PdFe6 [C2/m] by r2SCAN => calculated band gap Eg 0.0 eV
In4N2PAs [Amm2] by HSE06 => calculated band gap Eg 0.0 eV
lithium gallium disulfide [Amm2] by HSE06 => calculated band gap Eg 1.2 eV [experiment: LiGaS2 (orthorhombic Pna21): band gap = 4.15 eV (single crystal, optical absorption)]
C6H6Br2N2O [P-1] by rVV10 => calculated band gap Eg 2.2 eV